Calculated properties

1. hexagonal diamond Si (P63/mmc): PET-OMAD-S (machine-learned potential) cell volume per atom 20 Å3/atom [measured: Si (Fd-3m): volume = 20.02 Å³/atom (298 K, diffraction)]
2. GeO₈Ti₃ (#12): PBEsol (remark: without LO-TO splitting) highest phonon wavenumber at q = 0 (without LO–TO splitting) 793 cm⁻¹
3. Hf₃S₅Se (#8): rVV10 formation enthalpy -1.6 eV per atom
4. NiCu3 (Pm-3m), on the lattice of NiPt3: r2SCAN+SOC magnetic moment per atom 0.0 μB/atom